Simulation summary

With HSE06@PBE, we obtain for ordered MgSe$_{0.25}$Te$_{0.75}$ (P3m1) (+1.5% biaxial (0001) strain at constant perpendicular cell length) a calculated band gap of 2.6 eV.
With GLLB-SC, we obtain for ordered ZnS$_{0.5}$Te$_{0.5}$ (P-4m2) a calculated band gap of 1.7 eV. Experimentally, ZnS0.5Te0.5 (alloy) has a band gap of 2.36 eV.
With GGA-PBE, we obtain for W2S3Se (P3m1) (+1% biaxial strain in the (0001) plane) a calculated band gap of 0.8 eV.
With revPBE, we obtain for AlScCl6 (R3) a calculated band gap of 3.7 eV.
Calculations on Pb$_{3}$CdTe$_{4}$ (R-3m) with B3LYP yield a calculated band gap of 1.0 eV.
Calculations on Ge$_{2}$Si (C2/m) with LAK yield a calculated band gap of 1.0 eV.
Calculations on silver(II) oxide (P4$_{2}$/mmc) ((001) biaxial strain, ε = +1.6%) with GGA-PBE yield a calculated band gap of 0.0 eV. When unstrained AgO (P21/c) is measured, the band gap is 1.1 eV (upper end of a quoted experimental range).
Calculations on Bi$_{2}$OSCl$_{2}$ (P-4m2) with r2SCAN+D3(BJ) yield a calculated band gap of 1.6 eV.
Calculations on Y2ScAlN4 (R-3m) (+0.5% biaxial strain in the (10-10) plane) with GGA-PBE yield a calculated band gap of 0.3 eV.
Calculations on TiGeO4 (Cmmm) (at 5 GPa) with GW (G0W0 from PBEsol) yield a calculated band gap of 3.0 eV.
Calculations on Pb$_{2}$BiTaO$_{6}$ (Amm2) ((001) biaxial strain, ε = +2.4%) with HSE06@PBE yield a calculated band gap of 2.8 eV.
Calculations on GeSb2Te4 (R3m) (-3% biaxial strain in the (0001) plane) with SCAN yield a calculated band gap of 0.0 eV.